First-principles data

tetragonal CaTiO3 in I4/mcm; HSE06 (remark: doubtful); conduction-band effective mass 0.78 mₑ
InAl2GaP3Sb in Ima2; AK13; conduction-band effective mass 0.25 mₑ
HfSn2SSe5 in P3m1; SCAN; conduction-band effective mass 0.40 mₑ
Ca1 Lu4 O8 Sr1 in Amm2, orthorhombic; MS-PBEl; conduction-band effective mass 0.67 mₑ
β-lithium nitride, +4.5% shear strain between [11-20] and [1-100]; HSE06; conduction-band effective mass 0.35 mₑ
Li3NpS4 in C2/c; r2SCAN (remark: doubtful); conduction-band effective mass 1.14 mₑ
Ca3 O6 Se1 in R-3, rhombohedral; WC; conduction-band effective mass 0.66 mₑ
CuPt-ordered Ga2PAs in R3m, at 1.5 GPa; GLLB-SC (remark: doubtful); conduction-band effective mass 0.15 mₑ
La2 S1 Te2 in R-3m, rhombohedral, +3% biaxial strain in the (0001) plane, other dimensions held; HSE06+D3; conduction-band effective mass 0.68 mₑ
Hg1 Na1 Se1 in C2/m, monoclinic, +2% uniaxial strain along [001]; PBEsol (remark: doubtful); conduction-band effective mass 0.21 mₑ
C12H4P2Se2 in P-1, triclinic; rVV10 (remark: doubtful); conduction-band effective mass 1.46 mₑ
C14H4S12 in P-1, triclinic, +1.2% biaxial strain in the (010) plane; r2SCAN+D3(BJ); conduction-band effective mass 2.54 mₑ
Al2 Ca2 Te5 in P-3m1, trigonal; rSCAN; conduction-band effective mass 0.18 mₑ
tetragonal scheelite bismuth orthovanadate, +1.6% biaxial strain in the (001) plane; PBEsol; conduction-band effective mass 1.10 mₑ
Cr1 F4 Ge1 in C2/c, monoclinic; HSE06 (remark: not the ground state); conduction-band effective mass 1.78 mₑ
Ag1 K5 O2 Se1 in P4/mmm, tetragonal; PBEsol; conduction-band effective mass 0.54 mₑ
N2 Si1 Sn1 in Ima2, orthorhombic, at 5 GPa; PBEsol; conduction-band effective mass 0.30 mₑ
Pb6 Se8 Si1 in F-43m, cubic; HSE06; conduction-band effective mass 0.40 mₑ
Bi2O2Se (bismuth oxyselenide) in I4/mmm, tetragonal, +1.5% uniaxial strain along [100], other dimensions held; OFR2 (remark: doubtful: the result may have an error that comes from the set-up or the analysis); conduction-band effective mass 0.17 mₑ; vs measured: unstrained Bi2O2Se (I4/mmm): electron mass = 0.37 m_e (along c)
Ga4 In2 Se1 Te5 in Cm, monoclinic; LDA; conduction-band effective mass 0.15 mₑ
Sb4N6O in Pnnm; r2SCAN; conduction-band effective mass 0.28 mₑ
C10H10F2CdN6O2 in P-1, triclinic; r2SCAN+D3(BJ) (remark: doubtful); conduction-band effective mass 3.37 mₑ
Na2PdS2 in Cmc21; PBEsol; conduction-band effective mass 0.65 mₑ
Hf1 O4 Sn1 in P-4m2, tetragonal; MS2; conduction-band effective mass 0.29 mₑ
As1 Bi1 Rb2 Sn2 in P3m1, trigonal; r2SCAN (remark: doubtful: the gap is so narrow that the bands may be inverted); conduction-band effective mass 0.26 mₑ
C6H8O4 in P1, triclinic, at 4 GPa; rMGGAC (remark: doubtful); conduction-band effective mass 2.38 mₑ
CoTeCl in C2/m; r2SCAN+rVV10 (remark: doubtful); conduction-band effective mass 0.71 mₑ
O7 Sr1 Ti3 in P2_1/m, monoclinic; PBEsol; conduction-band effective mass 1.59 mₑ
BaSrSe2O8 in P-3m1; LMBJ; conduction-band effective mass 0.67 mₑ
Na2NiO2 in Immm; mBJ; conduction-band effective mass 2.09 mₑ
hexagonal SrNiO3 in P63/mmc; r2SCAN; conduction-band effective mass 1.37 mₑ
In2 O6 Pb1 Sn1 in R-3, rhombohedral; HSE06; conduction-band effective mass 0.30 mₑ